At the rev-vdW-DF2 level, NbTe3 (Cmcm) shows a cell volume per atom of 26.4 A^3/atom.
According to rev-vdW-DF2, AgCuBr4 (C2/c) has a cell volume per atom of 25.6 A^3/atom.
According to r²SCAN+rVV10, Ag5Au3Hg4P8 (Pmm2) has a cell volume per atom of 21.1 A^3/atom.
According to r²SCAN+rVV10, RbRuCl6 (R-3) has a cell volume per atom of 25.5 A^3/atom.
At the r2SCAN meta-GGA level, PbS (lead monosulfide) (P2_1/m) shows a cell volume per atom of 41.4 A^3/atom. Experiment gives PbS (Fm-3m) a volume of 26.06 Å³/atom (250 K, diffraction).
According to r²SCAN+rVV10, RbEuS2 (R-3m) has a cell volume per atom of 28.5 A^3/atom. Experiment gives RbEuS2 (R-3m) a volume of 28.12 Å³/atom (293 K, diffraction).
According to DFT (PBE), K2SO4 (dipotassium sulfate) (Cmc2_1) has a cell volume per atom of 17.9 A^3/atom. When K2SO4 (Pnma) is measured, the volume is 15.17 Å³/atom (15 K, diffraction).
At the r2SCAN meta-GGA level, KH2PO4 (I-42d) shows a cell volume per atom of 11.9 A^3/atom. Experiment gives it a volume of 12.02 Å³/atom (diffraction).
At the DFT (PBE) level, GdPaO4 (I4_1/amd) shows a cell volume per atom of 13.3 A^3/atom.
At the r2SCAN meta-GGA level, CsKSrI4 (Imma) shows a cell volume per atom of 55.9 A^3/atom.
According to r²SCAN+D4, Au(AsF6)F2 (P-1) has a cell volume per atom of 14.0 A^3/atom.
At the r2SCAN meta-GGA level, InAlTeO6 (P4_2nm) shows a cell volume per atom of 10.9 A^3/atom.
At the r2SCAN meta-GGA level, Hf(SO3)2 (P2_1/c) shows a cell volume per atom of 14.6 A^3/atom.
At the r2SCAN meta-GGA level, Nb2CBi2 (P-3m1) shows a cell volume per atom of 21.2 A^3/atom.
At the r2SCAN meta-GGA level, LaEuO2Se (Cmcm) shows a cell volume per atom of 19.9 A^3/atom.
At the r2SCAN meta-GGA level, Zr3Ti2As3 (P6_3/mcm) shows a cell volume per atom of 17.9 A^3/atom.